Computed values

* Sr3TaF11 [P21/c]: HSE06 calculated electronic band gap 7.07 eV
* ScGaB [P-6m2, #187]: r2SCAN calculated electronic band gap 0.00 eV
* CsGa(SeO<sub>4</sub>)<sub>2</sub> [P-3, #147]: HSE06 calculated electronic band gap 5.35 eV
* WAsS [R-3m, #166]: HSE06 calculated electronic band gap 0.70 eV
* NbMoS [P4/nmm]: HSE06 calculated electronic band gap 0.00 eV
* MgNi<sub>2</sub>Ge<sub>2</sub> [P-3m1, #164]: HSE06 calculated electronic band gap 0.00 eV
* Bi<sub>4</sub>TeSe<sub>5</sub> [P2/m, #10]: HSE06 with spin-orbit coupling calculated electronic band gap 0.12 eV
* LiAl<sub>2</sub>AsS<sub>2</sub> [I-4m2, #119]: HSE06 calculated electronic band gap 2.80 eV
* Na<sub>2</sub>Mg<sub>5</sub>Al<sub>4</sub>P<sub>8</sub> [P1, #1]: HSE06 calculated electronic band gap 2.32 eV
* Cs<sub>2</sub>Cu<sub>2</sub>ThS<sub>4</sub> [Pnnm, #58]: HSE06 calculated electronic band gap 2.76 eV
* PbS [P2<sub>1</sub>/c, #14]: HSE06 calculated electronic band gap 1.65 eV; vs experiment: PbS (galena, Fm-3m): band gap 0.4 eV
* monoclinic ZnSiO<sub>3</sub> pyroxene: HSE06 calculated electronic band gap 5.59 eV
* ScInSe<sub>2</sub> [R-3m, #166]: HSE06 calculated electronic band gap 0.00 eV
* SrBeBiH [P3m1]: G0W0 with spin-orbit coupling calculated electronic band gap 1.66 eV
* Na<sub>4</sub>Al<sub>3</sub>Ge<sub>3</sub>O<sub>12</sub>(NO<sub>2</sub>) [Cc, #9]: r2SCAN calculated electronic band gap 3.34 eV
* Cd(OH)Cl [P-3m1]: HSE06+D3 calculated electronic band gap 0.00 eV
* MgZrS3 [R-3]: DD-r2SCANH with spin-orbit coupling calculated electronic band gap 2.66 eV
* InAlN<sub>2</sub> [Pmc2<sub>1</sub>, #26]: HSE06 calculated electronic band gap 2.54 eV; vs experiment: Al0.5In0.5N (alloy, wurtzite, P63mc): optical gap 2.56 eV (film, sputtered on sapphire, degenerate n-type 10^20-10^21 cm-3, Burstein-Moss shifted)
* Li<sub>2</sub>BiSbO<sub>6</sub> [P2/c, #13]: HSE06 calculated electronic band gap 2.89 eV
* PdThS<sub>3</sub> [Pnma, #62]: r2SCAN+rVV10 calculated electronic band gap 0.83 eV
* Ga(NO<sub>2</sub>)<sub>3</sub> [R-3c, #167]: G0W0 with spin-orbit coupling calculated electronic band gap 7.13 eV
* Ba3Ti3O6(BO3)2 [P-62m]: HSE06 calculated electronic band gap 3.76 eV
* Ga<sub>2</sub>S<sub>3</sub> [Cmc2<sub>1</sub>, #36]: DD-r2SCANH with spin-orbit coupling calculated electronic band gap 3.88 eV; vs experiment: Ga2S3 (monoclinic, Cc): band gap 3.05 eV (single crystal, 300 K, thermoreflectance)
* AgNbO<sub>4</sub> [P-1, #2]: HSE06 calculated electronic band gap 1.86 eV